Computed values

InTe (indium monotelluride) (No. 194), ultrathin sheet, 3L; DFT (LDA); CBM depth below vacuum: 4.29 eV
ZnHgMgS3 (11-20) (No. 156), t_film = 7.9 Å; DFT-PBEsol; CBM depth below vacuum: 4.20 eV
FeMg2SrH8 (10-10) (No. 164), t_film = 3.9 Å; DFT-HSE06 (remark: doubtful); CBM depth below vacuum: 1.48 eV
zinc-blende SiGe (F-43m), (110) surface, 3.9 Å film, hydrogen-capped; HSE06@PBE; CBM depth below vacuum: 2.53 eV
ordered Si0.5Ge0.5O2 (100) (No. 4), t_film = 4.4 Å; DFT-PBE; CBM depth below vacuum: 4.27 eV
GaSb (gallium antimonide) (No. 205), (001) surface plane, t_film = 7.5 Å; DFT (LDA); CBM depth below vacuum: 4.12 eV [observed: GaSb (F-43m): electron affinity = 4.06 eV (approximate value)]
SnS2 (tin(IV) sulfide) (No. 227), (001) surface plane, t_film = 10.4 Å; LAK; CBM depth below vacuum: 4.87 eV [observed: SnS2 (2H polytype, hexagonal layered, P-3m1): electron affinity = 4.16 eV (single crystal, (001) face, 300 K, IPES and XPS secondary electron cut-off)]
PtSnS4 (No. 10), ultrathin sheet, layer number N = 1; PBE+D3(BJ); CBM depth below vacuum: 4.86 eV
HInO2 (Pmn21), (100) surface, 13.3 Å film; r2SCAN+rVV10; CBM depth below vacuum: 4.43 eV
GeSb2Se2Te2 (No. 160), ultrathin sheet, layer number N = 1; DFT-PBEsol (remark: doubtful); CBM depth below vacuum: 4.14 eV
CaSrPCl (110) (No. 123), t_film = 9.1 Å; DFT-PBEsol; CBM depth below vacuum: 2.71 eV
In2Sb4Se6Te3, ultrathin sheet; DFT-PBEsol; CBM depth below vacuum: 5.06 eV